Simulation summary

[r2SCAN+rVV10] Rb2AuBi in Cmcm: mass density = 6.28 g/cm^3, energy relative to competing phases = -28 meV/atom, atomization energy per atom = 2.49 eV/atom
[r2SCAN+rVV10] CsBaBi in Pnma, temperature: 300: four-phonon contribution to the total scattering rate of heat-carrying phonons at 300 K (BTE, r2SCAN) = 15 %, mean free path above which phonons carry half of the heat at 300 K (Boltzmann transport, r²SCAN) = 17.0 nm
[r2SCAN+D4] polonium(IV) oxide (PoO2) in Fm-3m: magnetic moment = 0.0 μB per atom
[PBEsol] LiCu3S in P4/nmm: mass density = 5.96 g/cm^3, density of states at the Fermi level = 0.19 per eV per atom
[HSE06] Bi2HgS4 in Fd-3m: theoretical direct band gap = 1.33 eV; vs measured: Bi2HgS4 (C2/m): band gap = 1.41 eV (powder, diffuse reflectance)
[PBE] ZrNiCuSn in F-43m: volume = 16 A^3/atom
[r2SCAN, of the electrons alone, at long wavelengths] K4HfTe3Br2 in Cmcm: birefringence = 0.956, refractive index (RI) = 2.303
[r2SCAN+rVV10] Ag2TeBr6 in C2/m: maximum eigenvalue of the hole effective-mass tensor = 2.96 m0, separation ΔE between the top valence band and the next lower band at the hole band edge = 0.27 eV, smallest splitting between the lowest and next conduction bands near the conduction band minimum = 0.24 eV, smallest energy separation to the next band among states near the valence band maximum = 0.04 eV, average in-plane hole effective mass = 2.54 m0
[at 0 K, r2SCAN] K2TeSe2 in Imm2: largest clamped electro-optic coefficient = 83.19 pm/V, n³r^S in the optimum orientation = 2513.8 pm/V, max. n³r^S/ε (ε parallel to the field) = 70.49 pm/V
[r2SCAN] ThNb2O6 in C2/m: formation energy from the elements = -3.2 eV/atom
[HSE06] InTeI in P2_1/c: theoretical direct band gap = 2.31 eV
[r2SCAN] CaZn3Ga2 in Cmmm: mass density = 5.80 g/cm^3, atomization energy per atom = 2.30 eV/atom, density of states at the Fermi level = 0.262 per eV per atom
[r2SCAN+rVV10] Na3VSeS3 in Cmc2_1: mass density = 2.77 g/cm^3, energy relative to competing phases = 17 meV/atom, atomization energy per atom = 3.72 eV/atom
[r2SCAN] NiCuBe2 in P4/mmm: charge-current spin polarization Pj (majority spin positive) = 0.0 %, smallest principal value of the plasma frequency tensor = 6.58 eV, largest principal value of the plasma frequency tensor = 6.94 eV, mean ρλ = 8.5 10⁻¹⁶ Ω m², ρλ figure of merit along the optimum axis = 8.0 10⁻¹⁶ Ω m², ρ0λ along the worst transport axis = 9.5 10⁻¹⁶ Ω m²
[r2SCAN] Li10Hf2MoN8 in P2_1: effective mass of electrons = 1.05 m0
[HSE06] BaHgSbH in P3m1: magnetic moment = 0.0 μB per atom